First-principles data

According to GGA-PBEsol, Ba2La4SO7 (R3m) (+4.5% (0001) biaxial strain, out-of-plane dimension fixed) has a strain energy of 46.08 meV per atom and a direction-averaged in-plane stress σ_ip (positive for tension) of 7.034 GPa.

According to GW (G0W0 from PBE), Li2O (Fm-3m) (uniaxial strain ε = +3% along [111]) has a calculated band gap of 7.25 eV. Experimentally, unstrained Li2O (Fm-3m) has a band gap of 8.0 eV.

According to GGA-PBEsol, kesterite Cu2CdGeSe4 has a mean atomic volume of 22.7 Å^3/atom.

According to HSE, SrAg2Ga (R-3m) (uniaxial ε_[1-100] = +1.6%, ε_⊥ = 0) (remark: doubtful) has a strain energy of 2.463 meV per atom.

At the AM05 level, Sc3SnO (Pm-3m) shows a DOS within ~0.2 eV of E_F of 0.949 states/eV per atom.

At the GGA-PBEsol level, HfTi2Mg (P4/mmm) (remark: without LO-TO splitting) shows a maximum zone-center phonon frequency (no LO-TO splitting) of 300 1/cm.

At the r²SCAN level, CaLa3Al8 (P3m1) shows an intrinsic resistivity at 300 K of 66.6 micro-ohm cm.

At the r²SCAN level, CdO (I4/m) shows a minimum optical phonon frequency ω_min at the Γ point (imaginary modes negative) of 34.16 1/cm.